Computed values

Q: What does r2SCAN meta-GGA give for Ni3Rh2Ir2 (space group C2/m)?
A: The relative change in magnetic moment per unit volumetric strain, (dM/M)/(dV/V) is 5.16 and the bulk modulus B is 263 GPa.

Task: estimate the r2SCAN meta-GGA result for Sc2FeC2 (space group C2/m).
Answer: relative change in magnetic moment per unit volumetric strain, (dM/M)/(dV/V) 1.23 and bulk modulus B 121 GPa

Q: What does r2SCAN meta-GGA give for La2Co7 (space group P63/mmc)?
A: The relative change in magnetic moment per unit volumetric strain, (dM/M)/(dV/V) is 0.84 and the bulk modulus B is 108 GPa.

Q: What does r2SCAN meta-GGA give for Zr3Mn8In (space group P3m1)?
A: The relative change in magnetic moment per unit volumetric strain, (dM/M)/(dV/V) is 1.19 and the bulk modulus B is 77.0 GPa.

Task: estimate the r2SCAN meta-GGA result for L12 Mn3Ge.
Answer: relative change in magnetic moment per unit volumetric strain, (dM/M)/(dV/V) 0.92 and bulk modulus B 84.1 GPa
Experimentally, Mn3Ge (hexagonal kagome, antiferromagnetic, P63/mmc) has a bulk modulus of 65.9 GPa (single crystal, 300 K, resonant ultrasound spectroscopy).

Q: What does r2SCAN meta-GGA give for Cr5Si (space group Cmmm)?
A: The relative change in magnetic moment per unit volumetric strain, (dM/M)/(dV/V) is 3.21 and the bulk modulus B is 94.3 GPa.

Task: estimate the r2SCAN meta-GGA result for full-Heusler MnCo2As.
Answer: relative change in magnetic moment per unit volumetric strain, (dM/M)/(dV/V) 0.17 and bulk modulus B 196 GPa

Task: estimate the r2SCAN meta-GGA result for Mg5Ni4Ag (space group P4/mmm).
Answer: relative change in magnetic moment per unit volumetric strain, (dM/M)/(dV/V) 4.47 and bulk modulus B 88.1 GPa

Task: estimate the r2SCAN meta-GGA result for Nb3VS6 (space group P6322).
Answer: relative change in magnetic moment per unit volumetric strain, (dM/M)/(dV/V) 0.87 and bulk modulus B 97.0 GPa

Task: estimate the r2SCAN meta-GGA result for tetragonal Rh2MnSb.
Answer: relative change in magnetic moment per unit volumetric strain, (dM/M)/(dV/V) 0.32 and bulk modulus B 183 GPa

Q: What does r2SCAN+U give for Sr3ZrV2O9 (space group C2)?
A: The relative change in magnetic moment per unit volumetric strain, (dM/M)/(dV/V) is 0.68 and the bulk modulus B is 164 GPa.

Task: estimate the r2SCAN meta-GGA result for Ti4Mn3Pt (space group Pmmm).
Answer: relative change in magnetic moment per unit volumetric strain, (dM/M)/(dV/V) 8.20 and bulk modulus B 150 GPa

Task: estimate the r2SCAN meta-GGA result for V2CrFe (space group Fm-3m).
Answer: relative change in magnetic moment per unit volumetric strain, (dM/M)/(dV/V) 3.05 and bulk modulus B 111 GPa

Q: What does r2SCAN meta-GGA give for Co2Ir (space group C2/m)?
A: The relative change in magnetic moment per unit volumetric strain, (dM/M)/(dV/V) is 0.65 and the bulk modulus B is 230 GPa.

Task: estimate the r2SCAN+rVV10 result for NbS2 (space group R3m).
Answer: relative change in magnetic moment per unit volumetric strain, (dM/M)/(dV/V) 1.41 and bulk modulus B 38.5 GPa
As measured, NbS2 (3-layer polytype, R3m) has a bulk modulus of 57 GPa (powder X-ray diffraction in a diamond anvil cell to 14 GPa).

Task: estimate the r2SCAN meta-GGA result for Sc2As (space group P4/nmm).
Answer: relative change in magnetic moment per unit volumetric strain, (dM/M)/(dV/V) 1.51 and bulk modulus B 88.6 GPa

Q: What does r2SCAN meta-GGA give for CoNi3 (space group I4/mmm)?
A: The relative change in magnetic moment per unit volumetric strain, (dM/M)/(dV/V) is 0.71 and the bulk modulus B is 219 GPa.

Q: What does r2SCAN+rVV10 give for Y6RhBi2 (space group P-62m)?
A: The relative change in magnetic moment per unit volumetric strain, (dM/M)/(dV/V) is 0.31 and the bulk modulus B is 64.8 GPa.

Q: What does r2SCAN+rVV10 give for TaVTe4 (space group P2/m)?
A: The relative change in magnetic moment per unit volumetric strain, (dM/M)/(dV/V) is 0.36 and the bulk modulus B is 27.3 GPa.

Q: What does r2SCAN meta-GGA give for MgHfCoIr (space group F-43m)?
A: The relative change in magnetic moment per unit volumetric strain, (dM/M)/(dV/V) is 2.19 and the bulk modulus B is 154 GPa.

Task: estimate the r2SCAN+U result for Sr4LaTi5O15 (space group C2/m).
Answer: relative change in magnetic moment per unit volumetric strain, (dM/M)/(dV/V) 2.38 and bulk modulus B 189 GPa

Q: What does r2SCAN meta-GGA give for La2TiPd3Sn4 (space group P-4m2)?
A: The relative change in magnetic moment per unit volumetric strain, (dM/M)/(dV/V) is 5.25 and the bulk modulus B is 93.5 GPa.

Task: estimate the r2SCAN meta-GGA result for MoCrNiRu (space group Pmmm).
Answer: relative change in magnetic moment per unit volumetric strain, (dM/M)/(dV/V) 4.02 and bulk modulus B 231 GPa

Task: estimate the r2SCAN meta-GGA result for Sc5TiZn4 (space group P4/mmm).
Answer: relative change in magnetic moment per unit volumetric strain, (dM/M)/(dV/V) 1.18 and bulk modulus B 79.0 GPa

Q: What does r2SCAN+U give for Ca2Ta2VO8 (space group C2/c)?
A: The relative change in magnetic moment per unit volumetric strain, (dM/M)/(dV/V) is 0.24 and the bulk modulus B is 123 GPa.

Task: estimate the r2SCAN meta-GGA result for VPd2Ag (space group P4/mmm).
Answer: relative change in magnetic moment per unit volumetric strain, (dM/M)/(dV/V) 1.74 and bulk modulus B 144 GPa

Q: What does r2SCAN meta-GGA give for SrLaSn2 (space group Pmc21)?
A: The relative change in magnetic moment per unit volumetric strain, (dM/M)/(dV/V) is 2.42 and the bulk modulus B is 47.1 GPa.

Task: estimate the r2SCAN meta-GGA result for CoAgAl2 (space group P4/mmm).
Answer: relative change in magnetic moment per unit volumetric strain, (dM/M)/(dV/V) 1.02 and bulk modulus B 132 GPa

Q: What does r2SCAN meta-GGA give for AgCr2S4 (space group C2/m)?
A: The relative change in magnetic moment per unit volumetric strain, (dM/M)/(dV/V) is 0.39 and the bulk modulus B is 59.7 GPa.

Task: estimate the r2SCAN meta-GGA result for MgNiPt2 (space group P4/mmm).
Answer: relative change in magnetic moment per unit volumetric strain, (dM/M)/(dV/V) 0.71 and bulk modulus B 181 GPa

Q: What does r2SCAN meta-GGA give for Fe6RhIr (space group P4/mmm)?
A: The relative change in magnetic moment per unit volumetric strain, (dM/M)/(dV/V) is 0.37 and the bulk modulus B is 211 GPa.

Task: estimate the r2SCAN meta-GGA result for La2Co2Cu (space group Immm).
Answer: relative change in magnetic moment per unit volumetric strain, (dM/M)/(dV/V) 1.53 and bulk modulus B 71.1 GPa